PBEsol predicts that ZrPdGe in #187 has a volume of 17 Å³/atom. r2SCAN predicts that Ta2W3 in #166 (under uniaxial strain of -1.5% in the [0001] direction) has a volume of 17 Å³/atom. When ZrW2 (Fd-3m) is measured, the volume is 18.40 Å³/atom (diffraction). r2SCAN predicts that ZrW2 in #194 has a volume of 19 Å³/atom. When unstrained SnGa4S7 (Pc) is measured, the volume is 22.91 Å³/atom (293 K, diffraction). r2SCAN predicts that SnGa4S7 in Pc (-1% biaxial strain in the (001) plane) has a volume of 23 Å³/atom. r2SCAN predicts that MgCdHg2Se4 in R3m (R3m order with 10% unlike pairs) has a volume of 29 Å³/atom. HSE06+D3(BJ) gives C5H5I3GaN in P21/c a volume of 19 Å³/atom. Experiment gives Bi2Te3 (R-3m) a volume of 33.95 Å³/atom (diffraction). PET-MAD-S 1.6+D3(BJ) (machine-learned potential) gives rhombohedral Bi2Te3 a volume of 35 Å³/atom. GFN1-xTB (tight binding) predicts that MoSSe in P3m1 (remark: doubtful: it relaxed to a cell whose proportions differ from the given one's by over 8%) has a volume of 19 Å³/atom. Experiment gives C8H6N2O2S4 (P-1) at ambient pressure a volume of 12.81 Å³/atom (298 K, diffraction). r2SCAN+D3(BJ) gives C8H6N2O2S4 in P-1 (at 3 GPa) a volume of 11 Å³/atom. r2SCAN gives Zr6CuSn in #200 a volume of 21 Å³/atom. PET-OMat-S (machine-learned potential) predicts that Nb5CrC3N3 in #156 has a volume of 11 Å³/atom. MACE-MPA-0 (machine-learned potential) predicts that Mg2ZrSiO6 in #146 has a volume of 10 Å³/atom. CHGNet 0.3.0 (machine-learned potential) predicts that BaCaRh2O8 in #5 has a volume of 16 Å³/atom. r2SCAN predicts that Nb2Co2In in #127 has a volume of 15 Å³/atom. PBEsol predicts that Fe11Si in #65 has a volume of 11 Å³/atom. PET-OMat-S (machine-learned potential) gives MoTeSe in #31 a volume of 22 Å³/atom.